Computed values

CsFeO(SeO3) [P21] by PBE -> ΔH_f -1.26 eV per atom
ordered RbIn0.5Al0.5H2 [Pmma] by r2SCAN -> net magnetization 0.00 μB per atom
LiMg2InTe4 [Pmn2_1] by DD-r2SCANH with spin-orbit coupling -> calculated band gap E_g 2.85 eV
K2SrPb [P6_3/mmc] by r2SCAN+rVV10 -> B_0 14 GPa
LiZnBN2 [I-4m2] by r2SCAN -> V/N 12.0 Å³/atom
BaFe2N2 [I4/mmm] by r2SCAN -> mass per unit volume 6.69 g/cm3, energy relative to competing phases 115 meV atom⁻¹, cohesive energy 4.53 eV per atom, density of states at the Fermi level 0.18 per eV per atom
FeVO3 [Pnma] by r2SCAN -> ΔH_f -2.15 eV per atom
NiFe2F6 [C2/m], element: Fe by r2SCAN+U+V (U and V by linear response) -> largest magnetic moment on any atom calculated with r2SCAN+U+V 3.48 μ_B
Mn6NiSb6 [P-62m] by r2SCAN -> calculated band gap E_g 0.00 eV
Sr3LaP3 [Cc] by r2SCAN -> mass per unit volume 4.19 g/cm3, energy relative to competing phases 6 meV atom⁻¹, cohesive energy 4.23 eV per atom
Rb4Fe10O17 [P1] by r2SCAN -> highest magnetic moment on any atom 3.83 μ_B, μ_0M_s 0.27 T, energy advantage of parallel spin alignment over the best alternative arrangement -396 meV per magnetic atom
NaCuHfSe3 [Pnma] by r2SCAN+rVV10 -> net magnetization 0.00 μB per atom
WFe2 [Fd-3m] by PBE -> B_0 258 GPa
TlTbS2 [R-3m] by r2SCAN+rVV10 -> V/N 25.9 Å³/atom
NaVF3 [R-3] by r2SCAN+U -> highest magnetic moment on any atom 2.28 μ_B, μ_0M_s 0.00 T, energy advantage of parallel spin alignment over the best alternative arrangement -22 meV per magnetic atom
Ni2VS4 [C2/m] by r2SCAN -> ΔH_f -0.71 eV per atom
TmIr2B2 [Fddd] by PBE (remark: 4f moments left out) -> net magnetization 0.00 μB per atom
Nd3(OH)9·4H2O [Pm] by r2SCAN+rVV10 (remark: 4f levels left out) -> calculated minimum vertical gap between the valence and conduction bands 5.14 eV
MnCo3Ge2 [P-3m1] by r2SCAN -> net magnetization 1.01 μB per atom
Ta2NiCSe [R-3m] by r2SCAN+rVV10 -> ΔH_f -0.53 eV per atom
cubic double perovskite Ba2BiTaO6 by r2SCANh -> calculated band gap E_g 3.66 eV; vs expt.: Ba2BiTaO6 (R-3): band gap = 3.2 eV (film, 40 nm, optical absorption)
BaNbO2N [Pmc2_1] by r2SCAN -> V/N 14.4 Å³/atom
Ho6Ir2Cd [P-6] by r2SCAN -> mass per unit volume 10.74 g/cm3, energy relative to competing phases 80 meV atom⁻¹, density of states at the Fermi level 1.07 per eV per atom
Be3N2 [R-3m] by r2SCAN -> mass per unit volume 2.32 g/cm3, cohesive energy 5.24 eV per atom; vs expt.: Be3N2 (Ia-3): density = 2.71 g/cm³ (printed as specific gravity)